Computed values

[r²SCAN] CO2 in Pna21 (remark: without LO-TO splitting): highest optical phonon frequency at Γ = 1256 1/cm; vs experiment: CO2 (alpha-CO2 (cubic), Pa-3): highest zone-centre phonon 2344 cm⁻¹ (film, 65 K, infrared transmission spectroscopy)